First-principles data

With LDA, we obtain for chalcopyrite zinc germanium arsenide (space group I-42d, no. 122) a mean atomic volume of 21.7 Å^3/atom. Experimentally, ZnGeAs2 (I-42d) has a volume of 22.40 Å³/atom (diffraction).

With PBEsol, we obtain for orthorhombic BeHg2Te4Zn (space group Pmm2, no. 25) a mean atomic volume of 29.3 Å^3/atom.

Calculations on rhombohedral S6Sn2Zr (space group R-3, no. 148) with HSE06+D3(BJ) yield a mean atomic volume of 21.9 Å^3/atom.

Calculations on tetragonal Ga3PSb2 (space group I-4m2, no. 119) (pressure: 1 GPa) with rMS-RPBEl (remark: doubtful: the cell isn't fully relaxed) yield a mean atomic volume of 25.8 Å^3/atom.

With r2SCAN, we obtain for monoclinic CdMg2O4Zn (space group Cm, no. 8) a mean atomic volume of 12.8 Å^3/atom.

With MACE-MPA-0 (machine-learned potential), we obtain for orthorhombic Ru2V (space group Immm, no. 71) ((100) biaxial strain, ε = -0.8%) a mean atomic volume of 13.7 Å^3/atom.

With PBEsol, we obtain for NbVMo4 (space group Cmmm) a mean atomic volume of 15.2 Å^3/atom.

Calculations on cubic F2Hg3Te2 (space group I2_13, no. 199) with PBEsol yield a mean atomic volume of 25.1 Å^3/atom.

Calculations on orthorhombic AsBaBiCaZn (space group Cmc2_1, no. 36) with PBEsol yield a mean atomic volume of 29.0 Å^3/atom.

Calculations on CaLaNO (space group R3m) with PBEsol yield a mean atomic volume of 16.2 Å^3/atom.

With HSE06, we obtain for ZrCuAg (space group P4/nmm) a mean atomic volume of 17.6 Å^3/atom.

Calculations on hexagonal C2GeMo4Sb (space group P-6m2, no. 187) with PET-OMAD-S (machine-learned potential) yield a mean atomic volume of 13.8 Å^3/atom.

Calculations on cubic AlCrNiTi (space group F-43m, no. 216) (uniaxial strain ∥ [001]: +1.2%) with HSE06 yield a mean atomic volume of 14.1 Å^3/atom.

Calculations on CsPN2 (space group Fd-3m) with vdW-DF-cx yield a mean atomic volume of 14.1 Å^3/atom.

Calculations on rhombohedral AlAs5Ga3In (space group R3m, no. 160) with PBEsol yield a mean atomic volume of 23.8 Å^3/atom.

Calculations on tetragonal Al3CuP2Te2 (space group P-4m2, no. 115) with MS2 yield a mean atomic volume of 23.4 Å^3/atom.

With optB88-vdW, we obtain for tetragonal AlIn3Ti6Zn2 (space group I4mm, no. 107) a mean atomic volume of 17.3 Å^3/atom.

Calculations on rhombohedral AgCa2I6Li (space group R3, no. 146) with r2SCAN yield a mean atomic volume of 36.3 Å^3/atom.

With PBEsol, we obtain for wurtzite AlP (space group P63mc) (-0.8% biaxial strain in the (0001) plane) a mean atomic volume of 20.2 Å^3/atom.

With SevenNet-0 (machine-learned potential), we obtain for monoclinic S2SeTe2Zn5 (space group Cm, no. 8) ((001) biaxial strain, ε = -1%) a mean atomic volume of 24.2 Å^3/atom.

With PET-MAD-S 1.6 (machine-learned potential), we obtain for monoclinic Al2INaS3 (space group Cm, no. 8) a mean atomic volume of 26.5 Å^3/atom.

With r2SCAN+rVV10, we obtain for LaZn3Si (space group I4mm) a mean atomic volume of 18.5 Å^3/atom.

With LDA, we obtain for monoclinic hafnium trisulfide (HfS3) (space group P2_1/m, no. 11) (uniaxial strain ∥ [100]: +3%) a mean atomic volume of 19.5 Å^3/atom.

Calculations on cubic Cl6Fr2Mn (space group Fm-3m, no. 225) with r2SCAN yield a mean atomic volume of 31.9 Å^3/atom.

Calculations on monoclinic AlLaNi3Zn (space group P2/m, no. 10) with PBEsol yield a mean atomic volume of 15.2 Å^3/atom.

With PET-MAD-S 1.6 (machine-learned potential), we obtain for tetragonal AsK2Mg2P (space group P4mm, no. 99) a mean atomic volume of 25.9 Å^3/atom.

With HISS, we obtain for Heusler Ru2SnZr ((001) biaxial strain, ε = -1%) a mean atomic volume of 16.1 Å^3/atom.

With SevenNet-l3i5 (machine-learned potential), we obtain for triclinic B2O5PbSZr (space group P1, no. 1) a mean atomic volume of 14.5 Å^3/atom.

With optB88-vdW, we obtain for monoclinic GaInV10 (space group C2/m, no. 12) ((100) biaxial strain, ε = +2%) a mean atomic volume of 14.4 Å^3/atom.

With SevenNet-0 (machine-learned potential), we obtain for monoclinic BeCd2MgS4 (space group Pm, no. 6) a mean atomic volume of 22.2 Å^3/atom.

With r2SCAN0, we obtain for monoclinic Li2O4Rb2Th (space group C2/m, no. 12) a mean atomic volume of 17.0 Å^3/atom.

Calculations on Ge3SiC4 (space group P-6m2) with GFN1-xTB (tight binding) (remark: doubtful: it relaxed to a cell whose proportions differ from the given one's by over 8%) yield a mean atomic volume of 18.4 Å^3/atom.